Calculated properties

| crystal | space group | system | theory | remark | result | experiment |
|---|---|---|---|---|---|---|
| cristobalite-type BAsO4 | - | - | LDA | doubtful | hole effective mass mh* harmonically averaged over directions 2.086 m0 | - |
| SrF2 | Fm-3m | on the lattice of BaF2 | HSE06@PBE | - | calculated VBM–CBM gap 8.14 eV | - |
| ordered Mg0.5Zn0.5O | P4/mmm, #123 | -1.2% biaxial strain in the (001) plane | PBEsol | - | G_Hill 100.1 GPa; Young's modulus E in the Hill approximation 254.3 GPa; elastic stiffness coefficient c11 346.1 GPa; elastic stiffness coefficient c12 108.5 GPa; elastic stiffness coefficient c13 123.6 GPa | - |
| scheelite-type MoBaO4 | - | at 12 GPa | PET-OMAD-S (machine-learned potential) | without LO-TO splitting | highest phonon wavenumber at q = 0 (without LO–TO splitting) 910 cm-1 | MoBaO4 (I41/a) at ambient pressure: highest zone-centre phonon = 892 cm⁻¹ (spontaneous Raman) |